{"formula": "LaYTa2O8", "sg": "C2", "xc": "DFT (PBEsol)", "average volume per atom [Å^3/atom]": 12.8}
{"formula": "Mg4PBr5 (10-10) surface", "sg": "P-62m, #189", "case": "20.4 Å film", "xc": "DFT (r2SCAN)", "theoretical direct gap Eg,dir [eV]": 2.925}
{"formula": "GaIn3Se3S", "sg": "Pm, #6", "case": "two-dimensional structure, 2 layers", "xc": "r2SCAN+D3(BJ)", "remark": "doubtful", "ionization energy [eV]": 6.02}
{"formula": "δ3-MoN", "case": "Bi substituting for Mo (Bi_Mo) (site 2 of 2), 1 in 16", "xc": "r2SCAN+SOC", "density of states N(E) averaged over approximately EF ± 0.4 eV [states/eV per atom]": 0.429}
{"formula": "alpha-GeSe", "sg": "Pnma, #62", "case": "two-dimensional structure, 1 layer", "xc": "PBE0@PBE", "theoretical direct gap Eg,dir [eV]": 2.205, "observed": "GeSe (Pnma): smallest direct gap = 1.52 eV (nanostructure, 4 layers, diffuse reflectance)"}
{"formula": "SrBiS2F", "case": "As substituting for S (4-fold site) in a sheet, 12.5% As", "xc": "rev-vdW-DF2", "remark": "doubtful", "electron work function [eV]": 5.40}
{"formula": "sinoite (Si2N2O)", "xc": "DFT (PBE)", "E_form [eV/atom]": -1.61, "observed": "formation enthalpy = -887.5 kJ/mol (sinoite, 298.15 K)"}
{"formula": "In2PSb", "sg": "P3m1, #156", "xc": "DFT (PBEsol)", "average volume per atom [Å^3/atom]": 29.8}
{"formula": "CSi2O6", "sg": "C2, #5", "xc": "HSE06@PBE", "theoretical largest eigenvalue gap in the neighborhood of the Fermi level [eV]": 8.254, "theoretical highest occupied to lowest unoccupied eigenvalue gap [eV]": 8.254}
{"formula": "Sb4SeTe5", "sg": "P2/m, #10", "case": "P substituting for Se (P_Se), 1 in 4", "xc": "PBE+D3(BJ)", "theoretical highest occupied to lowest unoccupied eigenvalue gap [eV]": 0.000}
{"formula": "MoSe2", "case": "Fe substituting for Mo (Fe_Mo) in a sheet, 25% Fe", "xc": "hybrid DFT (HSE06)", "remark": "doubtful: the k-points may have missed a band edge, or a crossing of bands", "ionization energy [eV]": 5.32}
{"formula": "Y2Sc3InN6", "sg": "C2/m", "case": "neutral In-on-Y antisite, 24-atom cell, from the pure elements", "xc": "TPSS", "remark": "doubtful: it includes the strain energy of another functional's geometry", "E_form [eV]": 4.06}